formula; space group; observed; method; V/N [Å3/atom]
Ba2RhAuGa intermetallic; #129; -; r2SCAN; 31.3
scandium manganese aluminum germanide (Sc3MnAl3Ge2); #189; -; r2SCAN; 17.4
Sc2(TeO3)3 (scandium(III) tellurite); #62; Sc2(TeO3)3 (P21/c): volume = 14.97 Å³/atom (298 K, diffraction); r2SCAN; 14.1
Y2Zn3In intermetallic; #69; -; r2SCAN; 21.4
C13H16N4O5; #9; -; r2SCAN+rVV10; 8.4
ZrCoAl intermetallic; #62; -; r2SCAN; 15.6
MgPd4Ag intermetallic; #65; -; r2SCAN; 15.4
yttrium nickel telluride (Y5Ni2Te2); #63; -; r2SCAN+rVV10; 24.7
Ni2Au2In intermetallic; #127; -; r2SCAN; 15.7
AmBa2TeO6; #148; -; r2SCAN; 16.2
barium yttrium molybdenum oxide (Ba3Y2MoO9); #164; -; r2SCAN; 15.5
V3P6O20; #20; -; r2SCAN+U; 14.1
rubidium strontium zinc fluoride (Rb3SrZn2F9); #164; -; r2SCAN; 15.9
NiCO4; #4; -; r2SCAN+U; 10.5
lanthanum cobalt silicide (La3Co4Si4); #71; -; r2SCAN; 18.3
ZnSnAs2 (zinc tin diarsenide); #160; ZnSnAs2 (I-42d): volume = 25.04 Å³/atom (diffraction); r2SCAN+rVV10; 25.0
V3Cr2Al2 intermetallic; #166; -; r2SCAN; 13.7
CaYPt2Ga4; Amm2; -; r2SCAN; 18.6
rubidium rhodium uranium selenide (RbRhUSe3); #63; -; r2SCAN+rVV10; 26.1
lanthanum copper selenide (La2CuSe4); #11; -; r2SCAN+rVV10; 24.6
potassium calcium europium antimonide (K2CaEuSb2); #115; -; r2SCAN+rVV10; 39.8
Pb2OClF; #67; volume = 20.61 Å³/atom (diffraction); r2SCAN; 21.0
manganese niobium vanadium selenide (MnNbVSe4); #8; -; r2SCAN; 20.4
C26H38N6Ni; #12; -; r2SCAN+rVV10; 8.9
Cs3Cu2I5; Pnma; volume = 42.57 Å³/atom (diffraction); r2SCAN+rVV10; 41.3
LiCoC4O4; P-43m; -; r2SCAN; 17.2
MgRh4Al3; P4/mmm; -; r2SCAN; 13.5
Zr3Zn3Al; Imm2; -; r2SCAN; 18.3
potassium zinc arsenide (K2Zn5As4); #63; volume = 21.57 Å³/atom (173 K, diffraction); r2SCAN; 21.5
GaRaSiH; #156; -; r2SCAN; 22.1
SrPd4Ga2Al intermetallic; #166; -; r2SCAN; 18.1
ordered AgGa0.5Al1.5; #194; -; r2SCAN; 16.5